Simulation summary

At the WC level, hexagonal moly disilicide (remark: doubtful: the gap is so narrow that the bands may be crossed or inverted) shows a calculated band gap of 0.05 eV.
According to PBE0@PBE, LiAgB2H8 [P3m1] has a calculated band gap of 5.77 eV.
According to PBE0@PBE, KH2PO3S [Cm, no. 8] (ε_biax = +0.5% in the (010) plane) has a calculated band gap of 6.74 eV.
According to GW (G0W0 from PBEsol), GeBiSb3Te7 [P3m1, no. 156] (ε_biax = +3% in the (0001) plane) (remark: doubtful: the step to a band edge, which was taken from another method's bands, may not hold here) has a calculated band gap of 0.21 eV.
According to HSE06+D3(BJ)-ATM, AgScNb2O7 [I-4m2, no. 119] (under 2.5 GPa) has a calculated band gap of 1.86 eV.
In experiments on unstrained ZnS (2H, P63mc), the band gap is 3.91 eV (2 K, gap at Gamma). At the PBE level, hexagonal zinc monosulfide (uniaxially strained by -2% along [11-20]) shows a calculated band gap of 2.23 eV.
Experimentally, SrTiO3 (Pm-3m) has a band gap of 3.2 eV (powder, photoelectrochemical photocurrent spectrum). At the PBE level, cubic perovskite strontium titanium trioxide shows a calculated band gap of 1.84 eV.
At the HSE06 level, InYAlN3 [P2_1, no. 4] shows a calculated band gap of 3.21 eV.
At the BLYP level, ordered Ga0.5Al0.5N [Cm, no. 8] (ε_biax = +2.4% in the (001) plane) shows a calculated band gap of 2.61 eV.
At the optB86b-vdW level, PbAl7 [P4/mmm, no. 123] shows a calculated band gap of 0.00 eV.
At the PBEsol level, HfTiW2O10 [Pmm2] shows a calculated band gap of 0.16 eV.
At the PBE level, Sr4WFe3O12 [P4/mmm, no. 123] shows a calculated band gap of 0.00 eV.
When Cu2O (Pn-3m) is measured, the band gap is 2.2 eV (cuprite). According to PBEsol0, red copper oxide (Cu2O) [Pn-3m, no. 224] has a calculated band gap of 2.84 eV.
When SiO2 (quartz, P3121) is measured, the band gap is 9.0 eV (approximate). At the PBE level, orthorhombic tridymite (silicon(IV) oxide) [C222_1, no. 20] shows a calculated band gap of 5.53 eV.
When Pb0.5Sr0.5TiO3 (alloy) is measured, the optical gap is 3.55 eV (film). According to PBEsol, SrPbTi2O6 [P4/mmm, no. 123] (ε_biax = +2.4% in the (001) plane) has a calculated band gap of 1.75 eV.
At the WC level, Pb2GeSi5 [Cm] shows a calculated band gap of 0.00 eV.
Experiment gives Hf0.5Ti0.5O2 (orthorhombic, Pbcn) an optical gap of 3.42 eV (film, annealed, indirect allowed transition, XPS Hf:Ti 0.38:0.62, optical absorption). At the PBEsol level, ordered Hf0.5Ti0.5O2 [P2_1/m, no. 11] shows a calculated band gap of 3.19 eV.
At the BLYP level, a freestanding sheet of NbMoTe4 shows a calculated band gap of 0.00 eV.
According to HSE06@PBE, GaAl5N6 [P3m1, no. 156] has a calculated band gap of 4.17 eV.
At the LDA level, ordered In0.25Ga0.75Se0.75S0.25 [P3m1, no. 156] (ε_biax = +0.8% in the (0001) plane) shows a calculated band gap of 0.47 eV.
Measurements on unstrained ZnTiO3 (R-3) find a band gap of 3.1 eV. According to optB88-vdW, LiNbO3-type zinc metatitanate (uniaxially strained by +1.5% along [1-100]) has a calculated band gap of 2.86 eV.
At the r2SCAN level, ZrWN2 [P-6, no. 174] (-3% biaxial (0001) strain at constant perpendicular cell length) shows a calculated band gap of 0.00 eV.
In experiments on Mg0.5Zn0.5O (alloy), the band gap is 4.5 eV (film, metastable solid solution). At the HSE06@PBE level, ordered Mg0.5Zn0.5O [R-3m, no. 166] (uniaxially strained by -3% along [0001]) shows a calculated band gap of 4.62 eV.
As measured, GaAlO3 (alloy, R-3c) has a band gap of 6.45 eV (film, XPS energy-loss onset). According to GW (G0W0 from PBE), GaAlO3 [R32, no. 155] (under 7.5 GPa) has a calculated band gap of 6.35 eV.
At the HSE06@PBE level, Cd3Zn3STe5 [Cm, no. 8] (ε_biax = -0.5% in the (001) plane) shows a calculated band gap of 1.45 eV.
According to PBEsol, ordered Mg0.5Cd0.5S0.5Se0.5 [P3m1, no. 156] (ε_biax = -2.4% in the (10-10) plane) has a calculated band gap of 1.23 eV.
According to PBE+SOC, K2BiAsSnS6 [P3, no. 143] (+3% biaxial (0001) strain at constant perpendicular cell length) has a calculated band gap of 0.93 eV.
At the PBE level, Cu2H2OS [Pm, no. 6] (+1.6% biaxial (001) strain at constant perpendicular cell length) (remark: doubtful: the gap is so narrow that the bands may be crossed or inverted) shows a calculated band gap of 0.03 eV.
At the PBE+D3(BJ) level, Hf3ReS8 [P-6m2, no. 187] shows a calculated band gap of 0.00 eV.
When unstrained Si3N4 (P31c) is measured, the optical gap is 5.6 eV (powder, diffuse reflectance edge). According to HSE06@PBE, α-Si3N4 [P31c] (-0.5% biaxial strain in the (0001) plane) has a calculated band gap of 6.20 eV.
According to PBEsol, Co6PdGaN2 [P4/mmm, no. 123] (sheared by +4.5% between the [110] and [001] axes) has a calculated band gap of 0.00 eV.
Experimentally, InGaO3 (C2/m) has a band gap of 3.3 eV (β-Ga2O3 type, approximate). According to PBEsol, InGaO3 [C2/m, no. 12] has a calculated band gap of 1.42 eV.